Calculated properties

- Ta₄GeP₃ (C2, no. 5): LDA (remark: doubtful: it includes the strain energy of another functional's geometry) ΔE_mix vs. I41md TaGe and I41md TaP 12.12 meV per atom
- YCdCu (I4mm, no. 107): HSE12s theoretical VBM–CBM gap 0.00 eV
- Ca2Mg3Pd2 (C2/m), +2% biaxial strain in the (001) plane: r2SCAN lowest ω_opt(Γ) (< 0 if imaginary) 75.35 cm^-1
- CuAgHgI₄ (I4̄, no. 82): r²SCAN+D3(BJ) electron effective mass m* 0.26 mₑ
- TaPd2 (Immm): PBEsol volume 15.3 Å3/atom; vs lab value: volume = 15.36 Å³/atom (diffraction)
- LiAuPbTe₂ (P2/c, no. 13): DD-PBE0 theoretical VBM–CBM gap 1.19 eV
- Li₂TlGaTe₄ (I4̄, no. 82), -2% uniaxial strain parallel to [001]: r2SCAN average strain perpendicular to the loading direction 0.854 %
- HfTiCSi (Pmn2₁, no. 31): HSE12s electronic density of states near the Fermi level (within about 0.2 eV) 0.288 states/eV per atom
- In₂CdF₄ (I4/mmm, no. 139): vdW-DF2 (remark: doubtful) directionally averaged hole effective mass (harmonic mean) 1.294 mₑ
- Ru₂CuAl₃ (Cmmm, no. 65): SevenNet-l3i5 (machine-learned potential) (remark: without LO-TO splitting) ω_max(Γ) 330 cm^-1
- MgAl₂HfO₆ (R3, no. 146): r2SCAN bulk modulus 195 GPa
- Rb₂CaMgF₆ (Fm3̄m, no. 225), under 4.5 GPa: HSE06 (remark: without LO-TO splitting) ω_max(Γ) 513 cm^-1
- wurtzite GaN (P63mc): PBEsol static dielectric constant 10.5; vs lab value: static permittivity = 9 (hexagonal, 298 K)
- Ta₃Ga₄ (Immm, no. 71): HSE12 theoretical VBM–CBM gap 0.00 eV
- Mo₃Ni (Cmmm, no. 65): MACE-MPA-0 (machine-learned potential) lowest ω_opt(Γ) (< 0 if imaginary) 74.12 cm^-1
- TaNb₃CN (Cm, no. 8): LDA electronic density of states near the Fermi level (within about 0.2 eV) 0.636 states/eV per atom
- ordered In₀.₄Al₀.₆P₀.₂As₀.₈ (I4̄m2, no. 119), under 8 GPa: PBEsol+D3(BJ) theoretical VBM–CBM gap 1.03 eV
- TiPt₂S₂Se₄ (P3m1, no. 156), (0001)-plane biaxial strain: -0.5%: LDA electronic density of states near the Fermi level (within about 0.2 eV) 0.289 states/eV per atom, elastic strain energy 0.489 meV per atom, mean in-plane stress (negative in compression) -0.868 GPa
- VTaCSe₂ (P3m1, no. 156): LDA (VWN) electronic density of states near the Fermi level (within about 0.2 eV) 0.226 states/eV per atom
- Lu2O2Te (P-3m1): DD-RSH-CAM+SOC theoretical direct gap Eg,dir 1.129 eV
- La2ScInN4 (P4/mmm): PET-MAD-S 1.6 (machine-learned potential) bulk modulus 141 GPa
- Nb₂Co₅Rh (I4/mmm, no. 139): PET-OMat-S (machine-learned potential) bulk modulus 208 GPa
- ScGe₂TaO₆ (Amm2, no. 38): PBEsol electron effective mass m* 0.55 mₑ
- In₃Al₃P₂Sb₄ (P3m1, no. 156): optB88-vdW volume 29.8 Å3/atom